Calculated properties

Task: estimate the r2SCAN result for InSc2C in P63/mmc, #194.
Answer: crystal density 4.85 g/cm³, signed distance to the hull of all other phases (positive above) 4 meV/atom, cohesive energy (E_coh) 5.20 eV per atom and density of states at the Fermi level 0.26 per eV per atom

Q: What does r²SCAN+rVV10 give for Be2LiCsCl6 in P1, #1?
A: The net spin moment is 0.00 Bohr magnetons per atom.

Task: estimate the PBEsol result for PbCO3 in R3m.
Answer: average volume per atom 13.1 Å3/atom
In experiments on PbCO3 (Pnma), the volume is 13.50 Å³/atom (diffraction).

Q: What does r²SCAN+rVV10 give for SnCs2GeBr6 in Cm, #8?
A: The lowest optical phonon frequency is 27 cm-1, the maximum phonon frequency ω_max at Γ (with NAC) is 196 cm-1 and the Cs vibrational wavenumber (in phase with its own images) is 35 cm-1.

Task: estimate the r²SCAN+rVV10 result for SbSBr in Pnma, #62.
Answer: electron density-of-states effective mass 1.49 m₀, m*_e along the lightest axis 0.26 m₀, largest principal value of the conduction-band effective mass tensor 1.76 m₀, energy separation to the next conduction band at the CBM 0.22 eV, DOS effective mass m_d* for holes 1.51 m₀ and m_h* along the lightest direction 0.87 m₀

Q: What does r2SCAN give for LiAlC2N4 in C2/c, #15?
A: The ΔE_f is -0.64 eV per atom.

Task: estimate the r2SCAN result for Ga2Sr3ON2 in I4/mmm, #139.
Answer: average volume per atom 18.3 Å3/atom

Q: What does HSE06 give for PtO2 in Pnma, #62?
A: The computed direct gap E_g^dir is 2.48 eV.

Task: estimate the the Bethe-Salpeter equation (on r²SCAN's bands) result for 2H-NiBaO3.
Answer: E_b^BSE (lowest singlet exciton) 1.247 eV, energy of the first bright exciton relative to the lowest singlet exciton 839 meV, total oscillator strength per unit volume of the lowest-energy bright exciton 2.45 per nm³ and singlet–triplet energy gap ΔE_ST 400.8 meV

Q: What does r2SCAN give for ZrGa3 in Pm-3m?
A: The ρ(300 K) for 8 nm × 8 nm wire from r2SCAN is 23.7 μΩ cm.

Q: What does r²SCAN+rVV10 give for ZnThN2 in Cmc21?
A: The ΔE_f is -1.12 eV per atom.

Task: estimate the r2SCAN result for PtNiV in Imm2, #44.
Answer: average volume per atom 12.8 Å3/atom

Q: What does r²SCAN+rVV10 give for Sb3AsO6 in P-1, #2?
A: The net spin moment is 0.00 Bohr magnetons per atom.

Task: estimate the r2SCAN result for OsCoTh2Si2 in Imm2, #44.
Answer: ΔE_f -0.63 eV per atom

Task: estimate the r²SCAN, for the best-conducting or the mean polarisation result for C15 Al2Y.
Answer: energy of the lowest-lying plasmon mode for the most conducting or the mean polarization 14.54 eV

Task: estimate the r2SCAN result for ZrCaTl2S4 in C2/c, #15.
Answer: net spin moment 0.00 Bohr magnetons per atom

Task: estimate the r2SCAN result for rock-salt ThS.
Answer: average volume per atom 23.4 Å3/atom
When it is measured, the volume is 22.80 Å³/atom (diffraction).

Task: estimate the r²SCAN+rVV10 result for BiOF in Pnma.
Answer: crystal density 9.49 g/cm³, signed distance to the hull of all other phases (positive above) 14 meV/atom and cohesive energy (E_coh) 4.09 eV per atom
As measured, BiOF (E0_1 type, P4/nmm) has a density of 9.1 g/cm³.

Q: What does isotropic Eliashberg theory in PBEsol give for C15 Mo2Hf?
A: The superconducting critical temperature T_c from the isotropic Eliashberg equations is 0.0 K.
In experiments on Mo2Hf (hP24 (Ni2Mn type), P63/mmc), the superconducting temperature is 0.05 K.

Q: What does r²SCAN+rVV10 give for NbHfB3 in Cmcm, #63?
A: The ΔE_f is -0.99 eV per atom.

Task: estimate the r²SCAN+rVV10 result for MnCl3 in R3, #146.
Answer: crystal density 2.94 g/cm³, signed distance to the hull of all other phases (positive above) 30 meV/atom and cohesive energy (E_coh) 3.23 eV per atom

Task: estimate the r²SCAN, of the electrons alone, at long wavelengths result for halite (NaCl).
Answer: refractive index n 1.552 and refractive index anisotropy (Δn) 0.000
Experimentally, NaCl (Fm-3m) has a refractive index of 1.55 (at 690 nm).

Q: What does r2SCAN give for AlHS2 in Pmn21?
A: The crystal density is 1.96 g/cm³ and the cohesive energy (E_coh) is 3.77 eV per atom.

Task: estimate the PBE result for Ni4Nb in I4/m, #87.
Answer: current spin polarization P (majority minus minority) 0.0 %

Task: estimate the r²SCAN+rVV10 result for TaNa7As4 in Pmn21, #31.
Answer: lowest optical phonon frequency at Γ 58 cm-1 and maximum phonon frequency ω_max 269 cm-1

Q: What does PBE give for Cd2MgSr in Cmcm, #63?
A: The ΔE_f is -0.22 eV per atom.

Q: What does r²SCAN+rVV10 give for CuKCs2O2 in P42/mnm, #136?
A: The max. Brillouin FOM (n⁷p²/ρv) is 217.1 10⁻⁹ m² s/kg, the pressure coefficient of the mean refractive index is 16.23 10⁻³ per GPa, the stress-optical constant C_max is 17.1 per TPa and the maximum acousto-optic figure of merit M_2 for longitudinal waves is 15.53 10⁻¹⁵ s³/kg.

Task: estimate the r²SCAN+rVV10 result for InCuGeSe4 in I-4, #82.
Answer: ΔE_f -0.45 eV per atom

Q: What does r²SCAN with the coupling to phonons give for LiAu2Sn in Pmmn?
A: The Sommerfeld constant γ from r2SCAN is 3.44 mJ/(mol K²).

Q: What does PBEsol give for CoRbCsH5 in P21/m, #11?
A: The crystal density is 3.51 g/cm³.

Task: estimate the r2SCAN result for CuNiLi5Si2 in P21/m, #11.
Answer: maximum phonon frequency ω_max at the Gamma point (no NAC) 489 cm-1, lowest optical phonon frequency 86 cm-1 and r.m.s. frequency √⟨ω²⟩ of the vibrational modes 309 cm-1

Task: estimate the r2SCAN result for Cd3NaCsO4 in Cm, #8.
Answer: effective mass of electrons 0.27 m₀